Bi3Pb in No. 8 / DFT (PBE) / ρ_calc 9.691 g/cm3 / mean nearest-neighbour distance 3.124 Å / lattice parameter along the a axis 8.237 Å / unit cell dimension b 4.448 Å / c lattice constant 8.074 Å / conventional unit cell angle β 104.9 °
Mn2Pt3Ni3 in No. 99 / PET-OMat-S (machine-learned potential) / formation energy from the elements -0.25 eV/atom
ordered K0.5Na0.5ZnF3 in No. 225, +3% strain along the [001] axis, no transverse cell relaxation / PW91 / strain energy per atom 4.916 meV per atom / tension-positive uniaxial stress 3.660 GPa
InCu3O2 in No. 51 / DFT (PBE) / formation energy from the elements -0.39 eV/atom
YSc2InN4 in No. 119 / DFT (PBEsol) (remark: doubtful) / direction-averaged optical dielectric constant 10.60 / zero-frequency electronic refractive index (directional average) 3.255
baria in No. 129 / DFT-LDA / calculated band gap E_g 3.40 eV [experiment: BaO (Fm-3m): band gap = 4.2 eV (single crystal)]
MoRu2Al in No. 225, pressure: 9 GPa / DFT (PBE) / cell volume per atom 13.9 Å3/atom
cristobalite-type AlPO4 in I-4 / GW (G₀W₀@PBE) / calculated direct band gap 8.731 eV
6H-SiC in P63mc, +1.6% biaxial strain in the (0001) plane, other dimensions held / DFT (PBE) / m_e* 0.49 m0 [experiment: unstrained SiC (6H, P63mc): electron mass = 0.61 m_e]
BaAlBO3F2 in No. 190 / r2SCAN meta-GGA / cell volume per atom 12.1 Å3/atom [experiment: BaAlBO3F2 (P63/m): volume = 12.12 Å³/atom (diffraction)]
MnMoCN in No. 187, shear strain of +1.12% between the [0001] and [1-100] directions / DFT (PBE) / density of electronic states g(E) within roughly 0.2 eV on either side of the Fermi level 0.649 states/eV per atom / spin polarisation of the electronic states near the Fermi level -9.90 % / maximum local spin moment 2.390 μ_B
ilmenite magnesium metastannate, +1.5% [0001] uniaxial strain / DFT (PBEsol) / lattice parameter along the a axis 5.263 Å / c lattice constant 14.31 Å / ρ_calc 5.543 g/cm3 / mean nearest-neighbour distance 2.048 Å / shortest Sn–neighbor distance in the first coordination shell 2.043 Å / longest Sn–X distance (X = first-shell neighbor) 2.141 Å [experiment: unstrained MgSnO3 (rhombohedral, R-3): a = 5.234 Å]
ordered K0.5Cs0.5Cl0.5I0.5 in No. 123 / HSE06@PBE / calculated band gap E_g 4.94 eV
LiPbAlAs2 in No. 47 / DFT-LDA / density of electronic states g(E) within roughly 0.2 eV on either side of the Fermi level 0.464 states/eV per atom
KYF4 in R-3m / SevenNet-0 (machine-learned potential) / cell volume per atom 16.5 Å3/atom [experiment: KYF4 (P32): volume = 16.39 Å³/atom (293 K, diffraction)]
ordered In1.5Ga0.5O3 in No. 146, +2.4% isotropic strain within the (11-20) plane / DFT (PBEsol) / cell volume per atom 12.2 Å3/atom
L10 MnGa in No. 123, NM calculation / DFT (PBE) (remark: doubtful: it includes the strain energy of another functional's geometry) / total energy relative to the ferromagnetically initialized calculation 540.6 meV per Mn atom
ordered As2Se1.5S1.5, freestanding sheet, +4% uniaxial strain along the shortest lattice vector, other dimensions fixed / DFT (PBE) (remark: doubtful) / E_vac − E_CBM 3.64 eV
AlB5P6 in No. 38 / PBE+D3(BJ) / longest B–X distance (X = first-shell neighbor) 1.941 Å
SiSn in R-3m / optB88-vdW / compression modulus 46 GPa
Mo2Al in No. 139 / r2SCAN meta-GGA / cell volume per atom 15.5 Å3/atom
ordered Mg0.5Zn0.5O in No. 122 / DFT (PBE) / compression modulus 122 GPa
BaHfN2 in No. 160 / DFT (PBEsol) / lattice parameter along the a axis 3.635 Å / c lattice constant 20.31 Å / ρ_calc 7.370 g/cm3 / mean nearest-neighbour distance 2.130 Å / shortest Ba–neighbor distance in the first coordination shell 2.487 Å / longest Ba–X distance (X = first-shell neighbor) 2.487 Å
Heusler LiPd2Ge / AM05 / cell volume per atom 13.4 Å3/atom
ordered Zr0.5Ti0.5Sn in No. 31, -0.75% isotropic strain within the (010) plane / DFT (PBEsol) / cell volume per atom 20.9 Å3/atom
Sr2TiRuO6 in No. 87 / HSE06 hybrid DFT / maximum local spin moment 1.488 μ_B
β-nickel monoaluminide / DFT-LDA / elastic constant C44 133.3 GPa / Poisson's ratio (Voigt–Reuss–Hill average) 0.305 / speed of sound (longitudinal, polycrystalline) 6.904 km s⁻¹ / transverse acoustic velocity v_T in polycrystalline form 3.656 km s⁻¹ / Debye temperature derived from elastic moduli 540.4 K [experiment: C44 = 112 GPa (B2, single crystal, 298 K), Poisson's ratio = 0.31 (single crystal, aggregate average of measured single-crystal constants)]
PdAuSn8 in C222, -2.25% biaxial strain in the (001) plane / rev-vdW-DF2 / density of electronic states g(E) within roughly 0.2 eV on either side of the Fermi level 0.379 states/eV per atom
Hf2TiVO8 in No. 12, under biaxial strain of -2.4% in the (001) plane, other dimensions fixed / DFT (PBE) (remark: doubtful) / density of electronic states g(E) within roughly 0.4 eV on either side of the Fermi level 0.252 states/eV per atom / spin polarisation of the electronic states near the Fermi level 98.06 %
WReS2Se2 in No. 187 / PBE+D3(BJ) / electronic DOS g(E_F) 0.337 states/eV per atom / spin polarisation of the electronic states near the Fermi level -12.89 % / maximum local spin moment 0.394 μ_B
CaCdSn2 in No. 123 / PET-OMat-S (machine-learned potential) / formation energy from the elements -0.39 eV/atom
CSi7 in No. 8 / DFT (PBEsol) / average distance from the C site to its 4 nearest neighbors 2.034 Å